Computed values

Zr<sub>2</sub>Ga [I4/mcm] by r²SCAN => formation energy from the elements -0.54 eV/atom; vs experiment: formation enthalpy -160.2 kJ/mol (powder, high-temperature direct synthesis calorimetry)
LaSc<sub>2</sub>NSe<sub>2</sub> [P-3m1] by GGA-PBEsol (remark: without LO-TO splitting) => highest Γ-point phonon frequency 391 cm^-1
ordered Cd<sub>0.6</sub>Hg<sub>0.4</sub>Se [I-4m2] by HSE => theoretical band gap E<sub>g</sub> 0.71 eV
ordered BaIn<sub>0.5</sub>Al<sub>1.5</sub> [Cm] by PET-OMat-S (machine-learned potential) => G<sub>VRH</sub> 27.25 GPa, E<sub>VRH</sub> 64.77 GPa, Poisson's ratio from the Hill-averaged bulk and shear moduli 0.189, isotropic aggregate V<sub>P</sub> 3.978 km/s, aggregate shear-wave velocity V<sub>S</sub> 2.465 km/s, θ<sub>D</sub> from elastic constants 263.3 K